Calculated properties

compound  symmetry  case  functional  remark  result  measured
Si (elemental silicon)  -  -  PBE0  -  static dielectric constant 10.9  static permittivity 11.7 (diamond)
alpha-trizinc diphosphide  No. 137  at the r2SCAN geometry  LC-ωPBE  -  theoretical least direct gap 5.41 eV  band gap 1.5 eV
FeGeH₆O₆  No. 1  -  r2SCAN+D3  D3 may have made this false; in the model cell's axes, which needn't be the real crystal's  elastic constant C11 172 GPa; elastic constant C12 41.4 GPa; elastic constant C13 45.3 GPa; elastic constant C33 188 GPa; elastic constant C44 39.8 GPa; elastic constant C66 42.9 GPa  -
Ba₂GaTe₅Y  No. 36  -  PBE0  -  theoretical band gap 1.78 eV  band gap 1.08 eV (powder, diffuse reflectance)
zircon terbium orthovanadate  -  -  BEEF-vdW  -  bulk modulus 119 GPa  bulk modulus 122 GPa (zircon, powder, 300 K, high-pressure synchrotron XRD)
CsCl-type caesium iodide  No. 221  -  LDA  -  volume 42.6 Å³ per atom  volume 47.62 Å³/atom (diffraction)
Pt  Fm-3m  -  LAK  -  magnetic moment 0.53 μB per atom  -
GdAl2  Fd-3m  -  r2SCAN0  -  isotropic shear modulus 69.0 GPa; isotropic Young's modulus 162 GPa; isotropic Poisson's ratio 0.174; elastic constant C11 186 GPa; elastic constant C12 31.3 GPa; elastic constant C13 31.3 GPa  C11 161 GPa, C12 34.92 GPa (4 K, measured elastic constants)
calcite-type zinc(II) carbonate  -  -  revPBE  -  lattice constant a 4.747 Å; lattice constant c 15.536 Å  a = 4.653 Å (smithsonite)
skutterudite EuRu₄Sb₁₂  -  -  B3LYP  -  spin moment of Eu 6.97 μB  -
cotunnite-type lead dibromide  -  based on the r²SCAN-rVV10 crystal structure  mBJ  -  theoretical band gap 4.19 eV  band gap 4.23 eV (from exciton spectrum)
CdEr₂S₄  No. 227  -  revPBE  4f levels left out  theoretical least direct gap 1.23 eV  band gap 1.8 eV (spinel)
WCl₆ (tungsten(VI) chloride)  No. 148  -  rVV10  -  lattice constant a 6.058 Å; lattice constant c 16.588 Å  a = 6.088, c = 16.68 Å (α)
defect chalcopyrite cadmium gallium sulfide  No. 82  at the r2SCAN geometry  G0W0@r2SCAN, plus r2SCAN's shift by spin-orbit coupling  -  theoretical least direct gap 3.69 eV  smallest direct gap 3.25 eV (thiogallate, 300 K, forbidden transition, optical)
TbB₄ (terbium tetraboride)  No. 127  -  vdW-DF3-opt2  -  elastic constant C33 444 GPa; elastic constant C44 118 GPa; elastic constant C66 135 GPa  -
monoclinic GeP  C2/m  -  vdW-DF-cx  -  lattice constant a 14.620 Å; lattice constant b 3.672 Å; lattice constant c 9.042 Å; cell angle β 98.15 degrees  a = 15.195, b = 3.634, c = 9.194 Å (single crystal, single-crystal X-ray diffraction, on the paper's own axes)